- CsCaBi (P4/nmm), at 3 GPa: SevenNet-l3i5 (machine-learned potential) volume per atom 40 Å^3/atom
- ScNbF8 (Amm2): PBEsol volume per atom 12 Å^3/atom
- Ga2SiGeO6 (P31m), at 3 GPa: SevenNet-0 (machine-learned potential) volume per atom 12 Å^3/atom
- MoRu₅ (Cmmm), under an applied pressure of 3 GPa: r²SCAN volume per atom 14 Å^3/atom
- BaRu2Sb2 (I4/mmm): MACE-MPA-0 (machine-learned potential) volume per atom 24 Å^3/atom
- MgNi₂Al (P4/mmm): r²SCAN volume per atom 13 Å^3/atom
- In4GeS3 (I4/mmm), at 1 GPa: MACE-MPA-0 (machine-learned potential) volume per atom 22 Å^3/atom
- MoMnIrGe (F-43m): SevenNet-l3i5 (machine-learned potential) volume per atom 14 Å^3/atom
- carbon diselenide (P4₂/mnm), under an applied pressure of 1 GPa: LDA volume per atom 24 Å^3/atom
- Y₃LuC₃ (Cc): SevenNet-l3i5 (machine-learned potential) volume per atom 17 Å^3/atom
- La₃LuSc₂O₉ (P3m1): r²SCAN volume per atom 14 Å^3/atom
- Au₃Cu₂ (R3̄m): PBEsol volume per atom 15 Å^3/atom
- HfWTi₂Si₄ (Pmm2), under an applied pressure of 12 GPa: r²SCAN volume per atom 14 Å^3/atom
- ordered Mg₀.₅Cd₀.₅Te (Amm2), uniaxial [010] strain of +3%: r²SCAN volume per atom 35 Å^3/atom
- MgNiGaO₄ (Imma): PBEsol volume per atom 10 Å^3/atom
- Ta5V2 (R-3m): r²SCAN volume per atom 17 Å^3/atom
- IrCo2CuAl4 (R-3m): LDA volume per atom 12 Å^3/atom
- MnPtCu2 (P4/mmm): SevenNet-0 (machine-learned potential) volume per atom 13 Å^3/atom
- KAgHgS₂ (C2/m), (010)-plane biaxial strain: -1.5%: r²SCAN volume per atom 26 Å^3/atom
- AgInSn (C2/m), uniaxial [001] strain of -2%: PET-MAD-S 1.6 (machine-learned potential) volume per atom 25 Å^3/atom
- In₂GaP₂As (Immm), under an applied pressure of 10 GPa: PET-OMat-S (machine-learned potential) volume per atom 18 Å^3/atom
- PtCo₂CuRuAl₅ (Cm), uniaxial [010] strain of +3%: r²SCAN volume per atom 14 Å^3/atom
- ZnTi₂Te₄ (C2/m): HSEsol+SOC volume per atom 24 Å^3/atom
- Rb2PtBrCl2I (Amm2): PET-OMat-S (machine-learned potential) volume per atom 38 Å^3/atom
- Si₂H₇NS (Cc): r2SCAN+rVV10 volume per atom 12 Å^3/atom
- Sr₂AgO₂Cl (R3̄m): PBEsol volume per atom 22 Å^3/atom
- MoRh2Pt (Pmm2), +0.75% uniaxial strain along [010]: r²SCAN volume per atom 15 Å^3/atom
- AuCrS₂ (P2/c): PBEsol (remark: not the ground state) volume per atom 18 Å^3/atom; vs experiment: AuCrS2 (R3m): volume = 18.78 Å³/atom (diffraction)
- LaIr2SnSi (I4mm): AM05 volume per atom 19 Å^3/atom
- Mg₂Y₃Ga (P3̄m1): mBEEF volume per atom 26 Å^3/atom
- lithium hexahydridoplatinate(IV) (Fm3̄m), uniaxial [110] strain of +1%: PBEsol volume per atom 8 Å^3/atom
- CdHgZn₂Te₄ (Pm): WC volume per atom 31 Å^3/atom